{"formula": "Sm3InN", "sg": "Pm-3m", "xc": "r2SCAN", "mean atomic volume [A^3/atom]": 24.1, "experimental value": "volume 23.64 Å³/atom (diffraction)"}
{"formula": "Al10Ge2O19", "sg": "Cmc21", "xc": "HSE06", "magnetization M [Bohr magnetons per atom]": 0.00}
{"formula": "Mn₃Ga₂O₈", "sg": "C2/m", "xc": "HSEsol", "heat of formation [eV/atom]": -1.96}
{"formula": "SrGeSe₂", "sg": "P2₁/c", "xc": "r2SCAN", "mean atomic volume [A^3/atom]": 28.5}
{"formula": "Fe4Zn", "sg": "I4/m", "xc": "r2SCAN", "mean atomic volume [A^3/atom]": 12.1}
{"formula": "Bi₂MgO₄", "sg": "C2/m", "xc": "DD-RSH-CAM with spin-orbit coupling", "calculated smallest vertical gap relative to the band gap E_g, both from DD-RSH-CAM [eV]": 0.57}
{"formula": "Cu2Zn", "sg": "P-3m1", "case": "(10-10) surface", "xc": "r2SCAN+rVV10", "E_vac − E_F [eV]": 4.58}
{"formula": "CuPN2", "sg": "I-42d", "xc": "r2SCAN", "mean atomic volume [A^3/atom]": 9.5}